Computed values

Within r2SCAN, ordered Ga0.5Al0.5N in Cm is found to have an orientationally averaged effective hole mass (harmonic average) of 0.630 mₑ.
Measurements on unstrained ZnS (P63mc) find a hole mass of 1.4 m_e (along c, top). Within SCAN, 2H-ZnS ((10-10) in-plane biaxial strain of -0.75%) is found to have an orientationally averaged effective hole mass (harmonic average) of 0.536 mₑ, an E(ε) − E(0) of 1.386 meV atom⁻¹ and a direction-averaged in-plane stress σ_ip (positive for tension) of -1.106 GPa.
ScTaO4 in P21/c (-3.6% biaxial strain in the (001) plane) was studied in optB88-vdW (remark: doubtful), where its orientationally averaged effective hole mass (harmonic average) equals 2.306 mₑ.
Na3AgH4O4 in Cm (uniaxial [010] strain of -2.25%, laterally clamped) was studied in PBEsol (remark: doubtful), where its orientationally averaged effective hole mass (harmonic average) equals 2.551 mₑ.